DFT results

Within PBE, monoclinic Cu₂IrAg (C2/m, #12) (remark: doubtful: it includes the strain energy of another functional's geometry) is found to have a heat of formation of 0.3 eV atom⁻¹.
trigonal LiAg₂Cl₆ (P321, #150) was studied in SevenNet-0 (machine-learned potential), where its elastic stiffness coefficient c44 equals 4.82 GPa, its Poisson's ratio from the Hill-averaged bulk and shear moduli equals 0.408, its polycrystalline P-wave velocity equals 2.794 km s⁻¹, its isotropic aggregate VS equals 1.103 km s⁻¹ and its Debye temperature ΘD from the average sound velocity equals 128.8 K.
Within PBE, Al3BN4 (Cm) is found to have an electron band mass of 0.43 m_e.
hexagonal ordered Ta₀.₅Nb₀.₅N (P6̄m2, #187) (under uniaxial strain of -1% in the [0001] direction) was studied in PBE, where its ΔE vs. the undeformed cell equals 2.748 meV atom⁻¹ and its applied uniaxial stress (σ > 0 for tension) equals -7.615 GPa.
Within r²SCAN, Nb4AsP3 (C2) (-3% uniaxial strain along [010]) (remark: doubtful) is found to have a density of states N(E) averaged over approximately EF ± 0.2 eV of 0.104 states/eV per atom.
orthorhombic ordered GeS₀.₂₅Se₀.₇₅ (Pmmm, #47) was studied in r²SCAN, where its V/N equals 22 Å³/atom.
trigonal Cd₆Te₅Se (P31m, #157) ((0001) in-plane biaxial strain of +1.6%) was studied in PBE, where its unit cell dimension a equals 8.139 Å, its cell length c equals 7.495 Å, its mass density equals 5.374 g/cm^3, its average nearest-neighbor distance equals 2.810 Å, its minimum first-shell coordination distance d_min of Se equals 2.711 Å and its largest Se–ligand distance in the first coordination shell equals 2.734 Å.
Within PET-OMat-S (machine-learned potential), rhombohedral CoPt₂Ni (R3̄m, #166) is found to have a heat of formation of -0.1 eV atom⁻¹.
Ta6CN2 (P312) was studied in BLYP (remark: without LO-TO splitting), where its maximum zone-center phonon frequency (no LO-TO splitting) equals 649 cm-1.
Within PBE, hexagonal TiMoN₂ (P6̄m2, #187) ((0001) in-plane biaxial strain of -1%) is found to have a density of states N(E) averaged over approximately EF ± 0.2 eV of 0.323 states/eV per atom and an average Fermi velocity of 2.126 10⁵ m/s.
Within PET-OMAD-S (machine-learned potential), orthorhombic Ti₂Nb₂CN₃ (Pmmm, #47) ((100) in-plane biaxial strain of +1%) is found to have a V/N of 10 Å³/atom.
Within PBE+D3, wurtzite CdSe (P6₃mc, #186) (remark: without LO-TO splitting) is found to have a maximum zone-center phonon frequency (no LO-TO splitting) of 194 cm-1.
Within PBEsol, tetragonal NaCuB₂Te₄ (I422, #97) (at p = 4 GPa) is found to have a unit cell dimension a of 7.326 Å, a cell length c of 5.887 Å, a mass density of 6.502 g/cm^3, an average nearest-neighbor distance of 2.433 Å, a minimum first-shell coordination distance d_min of Te of 2.263 Å and a largest Te–ligand distance in the first coordination shell of 2.263 Å.
Within HSE06, tetragonal NaCuTe (P4/nmm, #129) is found to have a calculated lowest direct bandgap of 1.654 eV.
Within PBE+D3(BJ), monoclinic Sb₂S₃ (C2/m, #12) (at p = 2 GPa) is found to have an electron band mass of 0.18 m_e.
Within PET-OMAD-S (machine-learned potential), rhombohedral MgHfBi₂ (R3̄m, #166) is found to have an elastic stiffness coefficient c44 of 32.47 GPa, a Poisson's ratio from the Hill-averaged bulk and shear moduli of 0.331, a polycrystalline P-wave velocity of 2.971 km s⁻¹, an isotropic aggregate VS of 1.494 km s⁻¹ and a Debye temperature ΘD from the average sound velocity of 167.2 K.
tetragonal YScInN₃ (I4mm, #107) was studied in PET-OMat-S+D3(BJ) (machine-learned potential), where its V/N equals 13 Å³/atom.
In the lab, unstrained SnO2 (P42/mnm) shows an electron mass of 0.3 m_e (density-of-states). Within LAK, rutile SnO₂ ((001) in-plane biaxial strain of +1%) is found to have an electron band mass of 0.21 m_e.
Within r²SCAN, ScCrH2 (Pmmm) (+2% uniaxial strain along [001]) is found to have a calculated band gap Eg of 0.0 eV.
Within LDA, an ultrathin sheet of GeSe (remark: doubtful) is found to have an E_vac − E_CBM of 3.9 eV.
tetragonal TiIn (P4/mmm, #123) (under uniaxial strain of +1.5% in the [100] direction) was studied in PBEsol, where its cell length c equals 4.159 Å, its mass density equals 7.325 g/cm^3, its average nearest-neighbor distance equals 2.954 Å, its minimum first-shell coordination distance d_min of In equals 2.954 Å, its largest In–ligand distance in the first coordination shell equals 3.002 Å and its average transverse strain equals -0.403 %.
Zn6Se3TeS2 (P2) was studied in PBEsol, where its heat of formation equals -0.5 eV atom⁻¹.
Within PBE+D3(BJ), orthorhombic ZnSnO₂ (Pmm2, #25) is found to have an electron band mass of 0.64 m_e.
ScInN2 (R-3m) was studied in LDA, where its harmonic average of the effective mass of holes over crystal directions equals 0.397 m_e, its G_VRH equals 116.1 GPa, its E_Hill equals 293.9 GPa, its elastic stiffness coefficient c11 equals 409.2 GPa and its elastic stiffness coefficient c12 equals 123.3 GPa.
Eu4Pd8Cu4C (P4/mmm) was studied in PBE+U, where its maximum spin magnetic moment on a single atom equals 6.720 μ_B.
rhombohedral GaAl₂B₂N₅ (R3m, #160) (R3m atomic arrangement with 12% mixed pairs) was studied in SevenNet-l3i5 (machine-learned potential), where its heat of formation equals -0.8 eV atom⁻¹.
Experimentally, KNbO3 (P4mm) has a volume of 12.98 Å³/atom (diffraction). rhombohedral perovskite KNbO₃ was studied in PW91, where its V/N equals 13 Å³/atom.
Within PBE, monoclinic Pd₃Rh₃SbBi₅ (Cm, #8) (under uniaxial strain of +2.4% in the [010] direction) is found to have a density of states N(E) averaged over approximately EF ± 0.4 eV of 0.588 states/eV per atom, a ΔE vs. the undeformed cell of 2.786 meV atom⁻¹ and an applied uniaxial stress (σ > 0 for tension) of 1.784 GPa.
orthorhombic Zn₆CN₂Te (Pmn2₁, #31) ((100) in-plane biaxial strain of +2.4%) was studied in PBE, where its electron band mass equals 0.13 m_e.
Within PET-OMAD-S (machine-learned potential), rhombohedral ordered In₀.₈Al₀.₂P (R3m, #160) is found to have a heat of formation of -0.3 eV atom⁻¹.
ZnGeTe2 (R-3m) was studied in PET-MAD-S 1.6 (machine-learned potential), where its bulk modulus K equals 53 GPa.
Within PBE, trigonal ordered W₀.₅Mo₀.₅Al₅ (P312, #149) (under uniaxial strain of -1.5% in the [112̄0] direction) is found to have a V/N of 15 Å³/atom.